formula & symmetry & case & functional & remark & result & lab value \\
\hline
TiTaSi4 & Amm2 & - & DFT-PBE & - & density of electronic states g(E) within roughly 0.2 eV on either side of the Fermi level 0.428 states/eV per atom & - \\
fluorite MgF2 & Fm-3m & -3% uniaxial strain along [110] & rSCAN & - & minimum optical phonon frequency ω_min at the Γ point (imaginary modes negative) 216.7 cm-1 & - \\
Sr2FeVO6 & P4/mmm & - & DFT-PBEsol & - & a 3.822 Å; lattice parameter c 7.613 Å; calculated density 5.645 g cm⁻³; average nearest-neighbor distance 2.042 Å & - \\
TaMoS2Se2 & P-6m2 & -2.4% (0001) biaxial strain & PBE+D3(BJ) & - & out-of-plane strain ε⊥ for the (0001) orientation 0.779 % & - \\
ordered In0.75Ga0.25Te & I422 & - & DFT-r2SCAN & - & a 8.468 Å; lattice parameter c 7.186 Å; calculated density 5.958 g cm⁻³; average nearest-neighbor distance 3.019 Å; shortest Te nearest-neighbour distance 2.830 Å; d_max from Te to its first coordination shell 2.830 Å & - \\
TaVO5 & P21/m & +2.25% shear, axes [100] and [010] & DFT-PBEsol & - & calculated minimum direct energy gap 1.649 eV & - \\
ZrVSe4 & P4/mmm & - & DFT-PBEsol & - & density of electronic states g(E) within roughly 0.2 eV on either side of the Fermi level 0.448 states/eV per atom; spin polarization ratio near the Fermi energy 55.30 %; highest spin moment of any atom 1.795 μ_B & - \\
GaScO3 & R3m & keeping the GaAlO3 lattice & DFT-PBEsol & - & minimum optical phonon frequency ω_min at the Γ point (imaginary modes negative) 97.67 cm-1; ⟨ε∞⟩ 4.641; directionally averaged long-wavelength refractive index 2.154; ne − no -0.057 & - \\
Rb2ScAgBr6 & P4/mmm & P4/mmm ordering, 67% unlike pairs & PET-OMat-S+D3(BJ) (machine-learned potential) & - & energy relative to the Fm-3m ordering 18.92 meV/atom & - \\
MnCl2 & C2/m & [100] axis strained by +2%, remaining dimensions unchanged & vdW-DF-cx & - & highest spin moment of any atom 4.577 μ_B; E(ε) − E(0) 1.690 meV/atom; σ_uniaxial (tensile > 0) 1.284 GPa & - \\
CsCl-type LuIr & - & -0.5% (001) biaxial strain & DFT-PBEsol & - & volume per atom 18.1 Å^3/atom & unstrained LuIr (Pm-3m): volume = 18.46 Å³/atom (diffraction) \\
MoReS4 & - & nanosheet & DFT-PBEsol & doubtful: it includes the strain energy of another functional's geometry & ΔHf -0.65 eV/atom & - \\
ordered Ga0.5Al0.5P & P3m1 & P = 2 GPa & DFT-PBEsol & - & minimum optical phonon frequency ω_min at the Γ point (imaginary modes negative) 83.18 cm-1; ⟨ε∞⟩ 9.400 & - \\
ordered CoSn0.5Si0.5 & Imm2 & -1% (100) biaxial strain & DFT-PBE & - & volume per atom 14.7 Å^3/atom & - \\
TaWS3Se & P3m1 & -0.5% (0001) biaxial strain & PBE+D3(BJ) & - & volume per atom 18.5 Å^3/atom & - \\
FeSe & R-3m & - & DFT-PBE & - & net magnetization 0.00 μB/atom & - \\
ScSn3Si4 & Pm-3m & -0.75% (001) biaxial strain & PET-OMat-S (machine-learned potential) & - & volume per atom 21.9 Å^3/atom & - \\
Nb4C3Si MAX phase & - & +2.4% shear, axes [0001] and [1-100] & PET-OMAD-S (machine-learned potential) & - & E(ε) − E(0) 3.839 meV/atom; shear component of the stress tensor 4.151 GPa & - \\
ordered Al0.75Ga0.25P & P-43m & - & DFT-PBEsol & - & volume per atom 20.4 Å^3/atom & - \\
half-Heusler IrMnSb & - & uniaxial [001] strain of -1.2% & DFT-PBEsol & - & calculated density 11.21 g cm⁻³; average nearest-neighbor distance 2.609 Å; shortest Sb nearest-neighbour distance 2.609 Å; d_max from Sb to its first coordination shell 2.609 Å; ⟨ε⊥⟩ 0.468 % & - \\
Al3Te4 & Fd-3m & on the lattice of Ga3Te4 & DFT-r2SCAN & - & average nearest-neighbor distance 2.731 Å; average distance from the Al site to its first coordination shell 2.810 Å & - \\
AgP2BiSe6 & - & sheet, +3% biaxial strain in its plane & DFT-PBE & - & ionisation energy 5.70 eV & - \\
ordered InP0.75As0.25 & Cm & +1.5% (001) biaxial strain & GW (G0W0@PBE) & - & calculated minimum direct energy gap 0.635 eV & - \\
Zr2CN & P4/mmm & keeping the Nb2CN lattice & DFT-PBEsol & - & average nearest-neighbor distance 2.205 Å; average Zr-site bond length (6 nearest neighbors) 2.206 Å & - \\